Simulation summary

formula & space group & system & method & remark & result & expt. \\
\hline
Mn3OF5 & C2/m & - & r²SCAN & - & cell volume per atom 12.3 Å^3/atom & - \\
tetragonal Hf$_2$SiAs$_3$ & P$\bar{4}$m2 & - & the bands' velocities (r2SCAN, with PBEsol's spin-orbit correction) & - & ω$_p$ (r2SCAN + SOC correction, if any) 3.74 eV & - \\
orthorhombic TaAlGe & Fdd2 & - & r²SCAN & - & total magnetic moment per atom 0.00 μ_B/atom & - \\
monoclinic GeSi$_2$O$_6$ & C2 & temperature: 300 & Boltzmann equation in r2SCAN & - & κ$_l$,avg (300 K, phonon BTE, r2SCAN) 6.35 W/(m·K); lattice thermal conductivity along the least conductive direction at 300 K (r2SCAN) 4.58 W/(m·K); lattice thermal conductivity anisotropy κ$_{max}$/κ$_{min}$ at 300 K (r2SCAN) 1.95; mean fractional phonon linewidth ⟨Γ/ω⟩ at T = 300 K from r²SCAN 1.7 %; r2SCAN BTE coherent share of κ$_{lat}$ at 300 K 3.89 % & - \\
hexagonal calcium zinc oxysulfide & P6$_3$mc & temperature: 300, grain: 20, mass of: Ca, mass: 150.0 & Boltzmann equation in r2SCAN, with Ca's mass set to 150 & - & wave-like tunneling fraction of the lattice thermal conductivity at 300 K from the Boltzmann transport equation in r2SCAN with the mass of one element altered 0.92 %; relative weight of four-phonon processes in the scattering of heat-conducting phonons at 300 K after changing the mass of one atomic species (r2SCAN Boltzmann transport) 9.7 %; mean free path Λ$_{50}$ at which the normalized cumulative κ$_{lat}$ reaches 0.5 (r²SCAN BTE, one element's mass modified, T = 300 K) 35.6 nm; κ$_L$ along a at 300 K (BTE, r2SCAN, one element's mass modified) 6.92 W/(m·K); r2SCAN lattice thermal conductivity κ$_{lat}$ in the b direction at 300 K from the Boltzmann transport equation with one element's mass altered 6.92 W/(m·K); c-axis lattice thermal conductivity at 300 K from the Boltzmann transport equation in r2SCAN with the atomic mass of one element altered 5.92 W/(m·K) & - \\
orthorhombic TaFeP & Pnma & - & r²SCAN & - & cell volume per atom 12.4 Å^3/atom & - \\
tetragonal Zr$_2$NbGe$_2$ & P4/mbm & - & r²SCAN & - & avg. imaginary dielectric constant from band-to-band transitions (800–2500 nm) 31.0; volume-normalized absorption cross-section of a small spherical particle in water, averaged over λ = 700–1350 nm 5.7 μm² per μm³; volume-normalized absorption cross-section of a small spherical particle in water, averaged over λ = 400–700 nm 13.1 μm² per μm³ & - \\
ZnAs2 & P21/c & - & Boltzmann equation in r2SCAN & - & r2SCAN BTE coherent share of κ$_{lat}$ at 300 K 2.00 %; ratio of maximum to minimum directional lattice thermal conductivity at 300 K from the Boltzmann transport equation with the r2SCAN functional 1.31; minimum principal component of κ$_{ph}$(300 K) from the BTE at the r²SCAN level 9.36 W/(m·K); mean ratio of phonon line width to phonon frequency at 300 K (DFT-BTE, r2SCAN) 1.00 %; r²SCAN-calculated mean κ$_{ph}$ at 300 K 10.4 W/(m·K) & - \\
tetragonal Zr$_3$Tc$_2$In & P4/mmm & - & r²SCAN & - & compression modulus 140 GPa & - \\
Cu2CdSiS4 & Pmn21 & - & a switching path (energies and Berry phases in r2SCAN) & - & intrinsic coercive electric field E$_c$ 53.2 MV/cm & - \\
Ni5(SeO3)4Br2 & P-1 & - & r2SCAN+U & - & mass density 4.72 g/cm3; energy above the lowest-energy combination of other phases 0 meV per atom & - \\
huntite-type yttrium aluminum borate(11$\bar{2}$3) surface & - & - & r²SCAN & - & γ$_{surf}$ 1.33 J m-2 & - \\
Sc3Te2Se2 & C2/m & (101) surface & r2SCAN+rVV10 & - & γ$_{surf}$ 0.62 J m-2 & - \\
SrBiO3 & P21/c & - & r2SCAN+rVV10 & - & highest AO figure of merit for longitudinal acoustic waves 13.41 10⁻¹⁵ s³/kg; Brillouin figure (n⁷p²/ρv)_max 258.5 10⁻⁹ m² s/kg; pressure derivative of the average refractive index (dn/dP) -3.54 10⁻³ per GPa; largest stress-optical coefficient 30.1 per TPa & - \\
orthorhombic FeAl$_6$(201) surface & Cmcm & ISPIN = 1 & r²SCAN & - & γ$_{surf}$ 1.35 J m-2 & - \\
Tm2C2Te & C2/m & - & r2SCAN+rVV10 & - & formation energy from the elements -0.95 eV per atom & - \\
CdP4 & P21/c & - & HSE & - & cell volume per atom 20.7 Å^3/atom & volume = 20.67 Å³/atom (diffraction) \\
SrTa4O11 & P6322 & - & HSE & - & computed electronic band gap 5.13 eV & - \\
monoclinic NaCrW$_2$O$_8$ & P2/c & - & r2SCAN+U & - & computed direct band gap 2.42 eV & - \\
triclinic Sr$_2$Fe$_3$O$_8$(112) surface & P$\bar{1}$ & - & r²SCAN & - & ionization potential 5.68 eV & - \\
tetragonal AgZn$_2$GaSe$_4$ & I$\bar{4}$2m & - & AMSET without the carriers' screening of phonons (r2SCAN's bands fitted to HSE06's, with spin-orbit coupling) & - & relative contribution of polar optical phonons to electron scattering in the pure crystal at 600 K 96 %; AMSET n-type PF_best/PF_worst at 600 K and the optimal doping for the best axis 1.0; AMSET power factor at 600 K and optimal electron doping along the most favourable axis 4.8 μW/(cm K²); electrical conductivity at an electron concentration of 10¹⁹ cm⁻³ and 600 K (AMSET) 212 S/cm; electron mobility at n = 10¹⁹ cm⁻³ and 600 K (AMSET) 132 cm² V⁻¹ s⁻¹ & - \\
monoclinic Cu$_2$InS$_3$ & Cc & temperature: 300, mass of: In, mass: 63.5 & Boltzmann equation in r2SCAN, with In's mass set to 63.5 & without scattering by electrons; metallic, and in good metals electrons carry most of the heat; the lattice part leaves out scattering by electrons, so may be too high & r2SCAN lattice thermal conductivity κ$_{lat}$ in the b direction at 300 K from the Boltzmann transport equation with one element's mass altered 14.96 W/(m·K); c-axis lattice thermal conductivity at 300 K from the Boltzmann transport equation in r2SCAN with the atomic mass of one element altered 16.35 W/(m·K) & - \\
chalcopyrite ZnSiAs2 & I-42d & temperature: 300 & Boltzmann equation in PBEsol & - & isotropic average of κ$_{ph}$ at T = 300 K from the Peierls-Boltzmann equation at the PBEsol level 19.24 W/(m·K); PBEsol Boltzmann-transport lattice thermal conductivity κ$_l$ along the lowest-κ direction at 300 K 17.37 W/(m·K); max/min anisotropy ratio of κ$_{lat}$ at 300 K from Boltzmann transport calculations using the PBEsol functional 1.16; mean relative phonon linewidth at 300 K (BTE, PBEsol) 0.52 %; coherence fraction κ$_C$/κ$_L$ at 300 K (PBEsol, BTE) 0.82 % & thermal conductivity = 0.14 W/(cm K) (300 K) \\
orthorhombic Al$_5$Sb$_3$Te$_3$ & Pmm2 & - & r²SCAN & without LO-TO splitting & highest phonon wavenumber at q = 0 (without LO–TO splitting) 360 cm⁻¹ & - \\